Computed values

## yttrium indium nitride YInN₂ in C2/m, +2% uniaxial strain along [100]
DFT (PBEsol) results
volume: 13.6 Å³ per atom

## SbNb₂VO₁₀ in Pm
DFT (PBE) results
volume: 13.5 Å³ per atom

## gallium aluminum nitride GaAl₇N₈ in Cm
CHGNet 0.3.0 (machine-learned potential) results
volume: 10.7 Å³ per atom

## GeSi2N4 in Cc
revPBE+D3(BJ) results
volume: 10.0 Å³ per atom

## indium gallium aluminum phosphide In₂Ga₃AlP₆ in Cm
GFN1-xTB (tight binding) results
volume: 23.2 Å³ per atom

## titanium iron tin carbide Ti₂Fe₄SnC in R3̄m
PET-OMat-S (machine-learned potential) results
volume: 12.2 Å³ per atom

## HfWCN in P3m1, +0.5% uniaxial strain along [0001]
DFT (PBEsol) results
volume: 11.1 Å³ per atom

## Ga in Cmce, +0.5% biaxial strain in the (100) plane
DFT (PBE) results
remark: doubtful: the k-mesh, or the interpolation on it, may be too coarse
volume: 20.5 Å³ per atom
observed: unstrained Ga (Cmce): volume 19.59 Å³/atom (diffraction)

## gallium scandium aluminum nitride GaSc₃AlN₅ in Cm
r2SCAN meta-GGA results
volume: 10.5 Å³ per atom

## Cd6S3Se2Te in P31m, +3% uniaxial strain along [1-100]
Stillinger-Weber (force field) results
volume: 27.6 Å³ per atom

## ReO3-type WO₃
BLYP+U results
volume: 14.4 Å³ per atom
observed: WO3 (P21/c): volume 13.24 Å³/atom (diffraction)

## Cd₄SSeTe₂ in Pm, at 1 GPa
Stillinger-Weber (force field) results
volume: 29.3 Å³ per atom

## ZrMoGeSi3 in Amm2
DFT (PBEsol) results
volume: 15.1 Å³ per atom

## lead tin iodide Pb₂SnI₆ in P3m1
rev-vdW-DF2 results
volume: 41.9 Å³ per atom

## Co₄Pt₂PdNiO₈ in C2/m
DFT (PBE) results
volume: 10.3 Å³ per atom

## GaInNAs in P3m1
MACE-MPA-0 (machine-learned potential) results
volume: 19.5 Å³ per atom

## LaBiFe2O6 in R3
PET-OMat-S (machine-learned potential) results
volume: 12.7 Å³ per atom

## AlBN2 in P3m1, -3% biaxial strain in the (0001) plane
r2SCAN meta-GGA results
volume: 7.8 Å³ per atom

## rock-salt SiC
SevenNet-l3i5 (machine-learned potential) results
volume: 8.3 Å³ per atom
observed: SiC (R3m): volume 10.35 Å³/atom (diffraction)

## HfLaNO₂ in I2₁2₁2₁
r2SCAN meta-GGA results
volume: 13.8 Å³ per atom

## LiSbO₃ in R3̄
DFT (PBEsol) results
volume: 11.4 Å³ per atom
observed: LiSbO3 (Pnna): volume 10.78 Å³/atom (diffraction)

## praseodymium oxide Pr₂O₃ in P3̄m1, -0.5% uniaxial strain along [0001]
SevenNet-0 (machine-learned potential) results
volume: 16.1 Å³ per atom
observed: unstrained Pr2O3 (P321): volume 15.40 Å³/atom (diffraction)

## Ag in Fm3̄m
EAM (force field) results
volume: 17.1 Å³ per atom
observed: volume 16.87 Å³/atom (diffraction)

## potassium tungsten chloride K₂WCl₆ in Fm3̄m
r2SCAN meta-GGA results
volume: 26.1 Å³ per atom